Calculated properties

PBEsol gives hexagonal LaZnGa (space group No. 194) (r²SCAN geometry) a Sharvin conductance per unit area through the (0001) plane of 0.171 ×10¹⁵ S/m², a Sharvin conductance per unit area through the (10-10) plane of 0.274 ×10¹⁵ S/m², a Sharvin conductance per unit area through the (11-20) plane of 0.283 ×10¹⁵ S/m² and a Sharvin conductance per unit area through the (10-11) plane of 0.267 ×10¹⁵ S/m².
ωB97M-V//ωB97X-D3(BJ) gives the gas-phase dissociation AsH2(NMe2)⁻ → AsH2⁻ + NMe2 (remark: not checked against measurements; the ion is at best metastable) a dissociation energy at 0 K of 0.31 eV.
TASK predicts that V_In + H near the interface of a-HfO2 on a-In2O3 (3.0 Å deep in a-In2O3, measured from interface 1) (remark: one site in one model; a metastable level in HSE06; the glass itself may hold the carrier; includes a wider rearrangement of the stack; the same calculation in HSE06 missed its lab check) has an E_t − E_v (0/-1), a-In2O3 of 0.32 eV.
ωB97M-V/SMD//B3LYP-D4 predicts that the solution-phase reaction SiF3(GeH3) + H2O2 → SiF3(OGeH3) + H2O (solvent: water) (un-ionized molecules at 1 M in pure water, without explicit solvation) (remark: checked against only a few measurements) has a change in Gibbs energy on reaction at 25 °C of -467.9 kJ/mol and an electronic energy of reaction of -483.6 kJ/mol.
r2SCAN+rVV10//rev-vdW-DF2 predicts that the IrO(CF3COCHCOCF3) adsorbate on the (211) facet of Ir (hfac: hexafluoroacetylacetonate) (remark: the same calculation in rev-vdW-DF2 missed its lab check) has a ΔE_f (vs. Ir(s), H2O(g), CH4(g), HF(g), H2(g)) of 8.95 eV.
RPBE//rev-vdW-DF2 gives the surface reaction CH3C(CH)N(ads) + O(ads) → CH3C(C)N(ads) + OH(ads) on Co(0001) an activation barrier from reactants adsorbed at infinite separation of 1.26 eV.
rev-vdW-DF2 gives H2 adsorbed on the Ru(0001) surface with 2.5 preadsorbed acetylacetonate ligands per nm² (1.59 nm² cell, acac: acetylacetonate) (remark: this method missed its lab check on clean surfaces) an adsorption energy E_ads (negative = bound) of -0.48 eV.
r2SCAN predicts that an unsupported 0.8-nm-thick nanosheet with (0001) faces, made of hexagonal MoP (space group No. 187) (5 atomic layers thick, Mo-terminated top and bottom, top side covered with 5.5 ordered Cl adatoms per nm², current in the [1-100] direction at 300 K) (remark: not checked against measurements; the adsorbed atoms are so close that they probably repel and overlap) has a Sharvin conductance per unit width with E_F shifted by -0.2 eV of 8.63 G₀/nm, a Sharvin conductance per unit width with E_F shifted by -0.1 eV of 7.64 G₀/nm, a Sharvin conductance per unit width with E_F shifted by +0.1 eV of 5.48 G₀/nm and a Sharvin conductance per unit width with E_F shifted by +0.2 eV of 5.72 G₀/nm.
scalar-relativistic r2SCAN predicts that an isolated Rh⁰–Pt⁰ atom pair (lowest electronic state found, classical scattering, repulsive part of the potential, Rh projectile on a stationary Pt target, lab-frame energy) (remark: not checked against measurements) has a cross-section for nuclear stopping at an energy of 153 eV of 350 eV Å², a cross-section for nuclear stopping at an energy of 458 eV of 704 eV Å², a cross-section for nuclear stopping at an energy of 1527 eV of 1400 eV Å² and a cross-section for nuclear stopping at an energy of 4582 eV of 2390 eV Å².
transition-state theory on r2SCAN+rVV10 predicts that diethyl disulfide adsorbed on a-Si3N4 with an areal density of 4.3 per nm² for NH2 and 4.3 per nm² for NH (1.16 nm² surface unit cell) (remark: not checked against measurements; one patch of a glass that a learned potential made; the slab has a lower form) has an Arrhenius activation energy of molecular desorption at 250 °C of 0.62 eV, a log10 of the pre-exponential for desorption of the adsorbed molecule without reaction, in s⁻¹, at 250 °C of 17.0, a decadic logarithm of the molecular desorption rate constant in s⁻¹ at 150 °C of 9.6, a decadic logarithm of the molecular desorption rate constant in s⁻¹ at 250 °C of 11.1, a decadic logarithm of the molecular desorption rate constant in s⁻¹ at 350 °C of 12.0 and a decadic logarithm of the molecular desorption rate constant in s⁻¹ at 450 °C of 12.7.
r2SCAN+rVV10 gives a single Y adatom on suspended graphene with a tetravacancy made by removing one C atom and its three neighbours, each of its 6 edge atoms terminated by one H (where the atom settles on the sheet) (remark: this method missed its lab check) a vertical distance from the sheet midplane of 0.15 Å.
HSE06 on r2SCAN geometries gives an In atom (neighbours O at 2.05, 2.10, 2.17, 2.19 and 2.21 Å; nearest metal Ga at 2.97 Å; 2.49 Å from the defect) at an O vacancy (charge +1; the missing O was bonded to 3 In and 1 Zn; nearest metals In at 1.8 Å, Zn at 1.9 Å, In at 2.5 Å, In at 2.6 Å and Ga at 3.5 Å) in amorphous InGaZnO4 (remark: a learned potential made the glass; this form is never the stable one in HSE06) a site-projected s spin magnetisation (PAW sphere) of -0.001 electrons, a p contribution to the atom's net spin in its projector augmented-wave (PAW) sphere of 0.000 electrons and a d-orbital spin population in the atom's PAW sphere of 0.001 electrons.
ωB97X-D3(BJ) predicts that gaseous Pt(OH)⁺ (triplet, cation of: hydroxoplatinum) has a vibrational wavenumber in the harmonic approximation (mode 1 out of 3, lowest first) of 711 cm^-1, a vibrational wavenumber in the harmonic approximation (mode 2 out of 3, lowest first) of 902 cm^-1 and a vibrational wavenumber in the harmonic approximation (mode 3 out of 3, lowest first) of 3683 cm^-1.
PBE0-D3(BJ)//ωB97X-D3(BJ) gives the gas-phase dissociative ionization e⁻ + nOctSH → CH2CH2CH2CH2CH2CH2SH⁺ (rearranged) + C2H5 + 2 e⁻ (parent molecule: 1-octanethiol) (remark: not checked against measurements) a minimum energy thermochemically required for the reaction at 0 K of 8.90 eV.
r2SCAN-D4//PBE0-D3(BJ) predicts that the gas-phase reaction SnH3(OtBu) → SnH3 + OtBu (remark: not checked against measurements) has a bond dissociation enthalpy, ΔH_298 of 303.3 kJ/mol.
ωB97M-V//ωB97X-D3(BJ) predicts that the product complex of the gas-phase protolysis Cu(Me-amd) + HI → CuI + HMe-amd (singlet; HMe-amd: N,N'-dimethylacetamidine, Me-amd: N,N'-dimethylacetamidinate) (remark: not checked against measurements) has a ΔH(298 K) relative to separated reactants of -300.0 kJ/mol.
harmonic transition-state theory on rev-vdW-DF2 gives bond scission in CH2CH* yielding C2H2* + H* on Si-terminated TiSi(210) (axes chosen so that b < c < a) (remark: this method missed its lab check on barriers) a log₁₀ of the forward rate constant k_f (s⁻¹) at 200 °C of 5.9, a log₁₀ of the forward rate constant k_f (s⁻¹) at 300 °C of 7.1, a log₁₀ of the forward rate constant k_f (s⁻¹) at 400 °C of 8.0 and a log₁₀(k_−1/s⁻¹), reverse step, per site with θ = 1 for each reacting adsorbate, T = 300 °C of 6.8.
rev-vdW-DF2//r2SCAN+rVV10 predicts that the ligand transfer F* + AlCl(CH3)2 → CH3* + AlFCl(CH3), which hands CH3 to a top Al atom (originally bonded to 5 F) on α-AlF3(01-12) at its fivefold-coordinated site (surface unit cell of 1.92 nm²) (remark: r2SCAN+rVV10 missed its lab check on barriers; a higher saddle may lie on the way; the saddle may be that of another motion) has an energy barrier from the adsorbed state of 0.75 eV, a transition-state energy relative to the separated reactants of -1.14 eV, an E_TS − E_products(ads) of 0.45 eV and an overall barrier height with desorption, max(E_j − E_i) for state j after state i of 2.69 eV.
PBEsol predicts that the zinc-blende phase of Al0.67Sc0.33N in which beryllium substitution for 6.25% of the cations is compensated by vacancies on 2.08% of the nitrogen sublattice (fully relaxed Al29Sc16Be3N47 supercell, one special quasi-random structure) (remark: not checked against measurements) has a total energy relative to the wurtzite structure of 106.2 meV per formula unit.
r2SCAN+rVV10 gives the reaction Si-H + HF → Si-F + H2 of one molecule with one Si-H bond in Si44N62H26 supercell representing amorphous SiN:H with 20 at% H (at one 1.49 Å bond picked for a low product, with the attacked Si bonded to 1 H and 3 N, and the leaving H to 1 Si, in the product) (remark: the glass is a bond-switching model) a distance of the molecule's fluorine atom from the attacked silicon atom of 1.63 Å.
PBE0-D3(BJ)//ωB97X-D3(BJ) gives the reaction Mo(CO)2(NO)(g) + e⁻ → Mo(CO)(NO)⁺(g) + CO(g) + 2e⁻ (remark: not checked against measurements) a minimum energy thermochemically required for the reaction at 0 K of 8.97 eV.
r2SCAN-D4//ωB97X-D3(BJ) gives the gas-phase silylation Cu(iPr-amd) + Si2H6 → Cu(SiH3) + SiH3N(C(CH3)(NCH(CH3)2))(CH(CH3)2) (iPr-amd: N,N'-diisopropylacetamidinate) (remark: not checked against measurements) a heat of reaction ΔH at 298 K of -48.1 kJ/mol.
r2SCAN gives SrAl2 (space group Imma) (axes a < c < b) a cell parameter a of 4.803 Å, a length of lattice vector b of 7.926 Å and a c-axis length of 7.915 Å. In experiments on it, a = 4.801, b = 7.905, c = 7.974 Å (diffraction, on the paper's own axes).
HSE06 ΔSCF on r2SCAN+rVV10 geometries gives a surface Ti atom (bonded to 6 O; 1.4 Å below the adsorbate-free surface's top heavy atom) beside the adsorbed product of the step O-Ti(OiPr)3* + H2O → O-Ti(OH)(OiPr)2* + iPrOH (earlier: Ti(OiPr)4 binds at O-H and loses OiPr as iPrOH) on hydroxylated anatase TiO2(001), with 4.7 terminal OH per nm² (coverage 0.78 per nm²) (remark: its lab check passed, but had no case like this; the real surface's full reconstruction is left out; the product may have lower forms; less sure for a transition metal in a compound) a Ti 2p3/2 CLS relative to the substrate component of -0.41 eV.